{"compound": "3C-silicon carbide", "space_group": "No. 216", "method": "PBE+D3(BJ)", "electron effective mass [electron masses]": 0.29, "observed": "electron mass 0.31 m_e (zincblende)"}
{"compound": "CsCl-type cobalt aluminide", "system": "under uniaxial strain of -1% in the [001] direction", "method": "DFT-PBEsol", "density of states within about 0.2 eV of the Fermi level [states/eV per atom]": 0.404, "Drude plasma energy (mean over directions) [eV]": 4.067, "Drude plasma energy (in the basal plane) [eV]": 4.102, "Drude plasma energy (along c) [eV]": 3.998, "resistivity times mean free path, ρλ (mean over directions) [10⁻¹⁶ Ω m²]": 16.70, "resistivity times mean free path, ρλ (in the basal plane) [10⁻¹⁶ Ω m²]": 16.14}
{"compound": "fcc silver", "system": "-0.75% biaxial strain parallel to (001)", "method": "EAM (force field)", "volume [Å³ per atom]": 17.0, "observed": "unstrained Ag (Fm-3m): volume 17.06 Å³/atom (diffraction)"}
{"compound": "Zn2STe", "space_group": "No. 156", "method": "PBE0@PBE", "calculated band gap [eV]": 1.84, "observed": "ZnS0.5Te0.5 (alloy): band gap 2.36 eV"}
{"compound": "zincblende cadmium sulfide", "method": "PBEsol on HSE06 bands+SOC", "electron mobility at 300 K (mean over directions) [cm²/(V s)]": 384.9, "hole mobility at 300 K (mean over directions) [cm²/(V s)]": 29.43, "observed": "electron mobility 20 cm²/(V s) (sphalerite); CdS (hexagonal, P63mc): hole mobility 50 cm²/(V s) (300 K, highest reported)"}
{"compound": "WSi", "space_group": "No. 221", "method": "PW91", "formation energy [eV per atom]": 0.18}
{"compound": "Al2AsSb", "space_group": "No. 115", "system": "+2% biaxial strain parallel to (001), zero out-of-plane strain", "method": "PET-OMat-S (machine-learned potential)", "lowest optical phonon at the zone centre (negative if imaginary) [cm⁻¹]": 82.08}
{"compound": "niobium iron antimonide half-Heusler", "method": "PET-OMAD-S (machine-learned potential)", "shear modulus (Hill average) [GPa]": 71.32, "Young's modulus (Hill average) [GPa]": 185.2, "elastic constant C11 [GPa]": 289.6, "elastic constant C12 [GPa]": 84.95, "elastic constant C44 [GPa]": 55.81, "Poisson's ratio (Hill average)": 0.298}